First-principles data

Measurements on CuCrO2 (R-3m) find a smallest direct gap of 3.24 eV (powder, 295 K, diffuse reflectance). With hybrid DFT (HSE06), we obtain for CuCrO₂ (No. 166) a calculated smallest valence-to-conduction band separation at the same k-point of 3.51 eV. With DFT (r2SCAN), we obtain for La₇Cu₆RhO₂₁ (No. 148) a density of 7.28 g/cm3, an energy above the convex hull of competing phases of 5 meV atom⁻¹ and a cohesive energy per atom of 5.59 eV atom⁻¹. Calculations on NbTeSeI₂ (No. 12) with r2SCAN+D4 yield a formation energy of -0.6 eV atom⁻¹. Calculations on NiAs-type PtSb with DFT (r2SCAN) yield a magnetic moment of 0.0 Bohr magnetons per atom. Calculations on TlInSe₂ (No. 122) with r2SCAN+rVV10 yield a formation energy of -0.6 eV atom⁻¹. With DFT (r2SCAN), we obtain for Na₃V₄B₁₀F₂ (No. 166) a G-modulus of 135 GPa and a modulus of elasticity in tension of 319 GPa. Calculations on Mg₄ZnS₅ (No. 87) with r2SCAN+rVV10 yield a G-modulus of 57 GPa and a modulus of elasticity in tension of 140 GPa. With DFT (r2SCAN), we obtain for Zr5Si2C2N6 (R-3m) a compression modulus of 248 GPa.